Computed values

With r2SCAN, we obtain for MoHfS3Te [No. 156] (remark: doubtful: it includes the strain energy of another functional's geometry) an E_form of -0.91 eV/atom.
With LDA, we obtain for CdGa3 [Cmmm] (remark: doubtful: it includes the strain energy of another functional's geometry) an E_form of 0.06 eV/atom.
Calculations on Ni3Fe3Mn [No. 160] with PBEsol (remark: doubtful) yield an E_form of 0.02 eV/atom.
Calculations on Sc3GaO [Pmmm] with MACE-MPA-0 (machine-learned potential) yield an E_form of -1.47 eV/atom.
Calculations on SnCaS2 [No. 227] with PET-OMat-S+D3(BJ) (machine-learned potential) yield an E_form of -1.41 eV/atom.
With PBEsol, we obtain for fluorite TiO2 [No. 225] an E_form of -2.91 eV/atom. As measured, TiO2 (rutile, P42/mnm) has a formation enthalpy of -944 kJ/mol (298.15 K).
Calculations on CuAu-type InCuS2 with MS2 yield an E_form of -0.48 eV/atom. When InCuS2 (I-42d) is measured, the formation enthalpy is -222 kJ/mol (give or take 0.034, from 902 to 1,110 K, by Knudsen-cell mass spectrometry).
Calculations on Pt4CoFe3 [No. 12] with r2SCAN (remark: doubtful: it includes the strain energy of another functional's geometry) yield an E_form of -0.31 eV/atom.
With r²SCAN+D3(BJ), we obtain for Sn2VTiS8 [No. 10] an E_form of -0.87 eV/atom.
With r2SCAN, we obtain for Rh2CoNiAl4 [P4mm] an E_form of -0.88 eV/atom.
With LDA, we obtain for Cd3GeTe4 [No. 221] an E_form of -0.21 eV/atom.
Calculations on Sc4GaC2Pb [No. 187] with PBEsol yield an E_form of -0.62 eV/atom.
With SCAN, we obtain for AuRuZr4 [No. 123] (remark: doubtful: it includes the strain energy of another functional's geometry) an E_form of -0.53 eV/atom.
With r²SCAN+rVV10, we obtain for Hf4NbSe5Te5 [P3m1] an E_form of -1.13 eV/atom.
With MACE-MPA-0 (machine-learned potential), we obtain for GaAlZr6P [No. 174] an E_form of -0.67 eV/atom.
With HSE06, we obtain for Hg2Mg4S3Se3 [P3m1] an E_form of -1.05 eV/atom.